First-principles data

ScFe₆Ge₆ [Cmcm, no. 63] by DFT-r2SCAN -> volume per atom 14 Å³/atom; vs measured: ScFe6Ge6 (P6/mmm): volume = 13.66 Å³/atom (diffraction)
C10H20O2Si [P-1] by r2SCAN+rVV10 -> volume per atom 8 Å³/atom
BiAlSCl₄ [I4̄, no. 82] by r2SCAN+rVV10 -> volume per atom 27 Å³/atom; vs measured: volume = 27.54 Å³/atom (diffraction)
TaNi₁₄Zn [P4/mmm, no. 123] by DFT-r2SCAN -> volume per atom 11 Å³/atom
RbK₃(NO₃)₄ [R32, no. 155] by DFT-r2SCAN -> volume per atom 18 Å³/atom
CsHgSbCl6 [P312] by r2SCAN+rVV10 -> volume per atom 35 Å³/atom
Tl2Sn3Se6 [C2/m] by r2SCAN+rVV10 -> volume per atom 28 Å³/atom
KPmTe₄ [P4/nbm, no. 125] by r2SCAN+rVV10 -> volume per atom 34 Å³/atom
La2Ir5P2 [P4/mmm] by DFT-r2SCAN -> volume per atom 18 Å³/atom
Na₂CaPbF₆ [R3, no. 146] by DFT-r2SCAN -> volume per atom 15 Å³/atom
Ca₂AuAl₃ [P6₃/mmc, no. 194] by DFT-r2SCAN -> volume per atom 20 Å³/atom
Hf₃Zr₃FeGa₂ [P6̄2m, no. 189] by DFT-r2SCAN -> volume per atom 19 Å³/atom